Heusler HfPd2Al (#225)
functional: DFT (PBEsol)
formation energy per atom: -0.84 eV atom⁻¹

Si3CO8 (#5)
functional: TM
atomic volume: 11.1 Å3/atom

ScAlGe (I4/mmm)
functional: rVV10
remark: doubtful: it includes the strain energy of another functional's geometry
formation energy per atom: -0.54 eV atom⁻¹

TlCdFCl2 (#11)
functional: HSE06+BSE
exciton binding energy (lowest direct state): 0.690 eV
refractive index at 589 nm including excitonic effects: 2.082

Ge2N2O (Cmc21), -0.8% biaxial strain in the (001) plane
functional: DFT (PBEsol)
low-frequency dielectric constant: 7.6

Ga2AlIn5N8 (#1)
functional: optB86b-vdW
remark: doubtful: it includes the strain energy of another functional's geometry
excess enthalpy over a mechanical mixture of Pmn21 GaAl3N4 and Pmn21 GaIn3N4: 13.22 meV/atom

cubic CsCdCl3, +1.5% (001) biaxial strain
functional: PBEsol+D3
calculated minimum vertical band gap: 2.246 eV
measured: unstrained CsCdCl3 (P63/mmc): optical gap = 4.75 eV (optical absorption)

SrPtAl2Si (#107)
functional: hybrid DFT (HSE06)
density of states within about 0.2 eV of the Fermi energy: 0.290 states/eV per atom

ZnAl2O4 spinel (#227), -1% (110) biaxial strain
functional: optB88-vdW
strain energy: 2.358 meV/atom
average in-plane normal stress (+ tensile, − compressive): -3.949 GPa

RbLiTl2BrCl3 (#6)
functional: DFT (PBEsol)
average electronic part of the relative permittivity: 3.395
long-wavelength index of refraction (isotropic average): 1.843

BaSiF6 (#225), +3% (001) biaxial strain
functional: DFT (r2SCAN)
lowest zone-center optical phonon frequency (negative if imaginary): 34.08 cm-1
average electronic part of the relative permittivity: 1.716
long-wavelength index of refraction (isotropic average): 1.310
birefringence (ne − no): 0.006

Sc2S (#129), +0.75% (100) biaxial strain
functional: r2SCAN+D3(BJ)
density of states within about 0.2 eV of the Fermi energy: 0.689 states/eV per atom
strain energy: 0.948 meV/atom
average in-plane normal stress (+ tensile, − compressive): 0.986 GPa

SrCaSnO4 (#26)
functional: hybrid DFT (HSE06)
isotropic aggregate VS: 3.418 km/s
Debye characteristic temperature from elastic data: 472.0 K

RhSn2 (#225)
functional: vdW-DF2
lowest zone-center optical phonon frequency (negative if imaginary): 110.0 cm-1

LaSe2 (#71)
functional: r2SCAN+D3(BJ)-ATM
calculated minimum vertical band gap: 1.612 eV

Ti2Sn3S7Se3 (P3m1), +0.75% uniaxial strain along [11-20]
functional: HSE06+D3(BJ)
remark: doubtful
atomic volume: 21.3 Å3/atom

SnGe (#164), at 2 GPa
functional: hybrid DFT (HSE06)
density of states within about 0.2 eV of the Fermi energy: 0.139 states/eV per atom

YNaSTe (#160)
functional: N12-SX
calculated energy band gap: 1.92 eV

Ca2AgCuAs2 (#187), constrained to the Sr2AgCuAs2 lattice
functional: AM05
calculated energy band gap: 0.00 eV

MgSnTe2 (P3m1)
functional: DFT (r2SCAN)
lattice constant a: 4.524 Å
c-axis lattice parameter: 7.751 Å
theoretical density: 4.813 g/cm³
mean nearest-neighbour (NN) spacing: 2.861 Å

GaSbSSe3 (P1)
functional: DSH
calculated minimum vertical band gap: 2.744 eV

Be2CdZn3Se6 (#156)
functional: DFT (r2SCAN)
remark: without LO-TO splitting
maximum zone-center phonon frequency (no LO-TO splitting): 538 cm-1

MgAg2SnS4 (#82)
functional: DFT-LDA
harmonic average of the effective mass of holes over crystal directions: 0.323 m_0

MgGa2SnAs4 (#121)
functional: LDA (VWN)
remark: doubtful: the gap is so narrow that the bands may be crossed or inverted
calculated energy band gap: 0.14 eV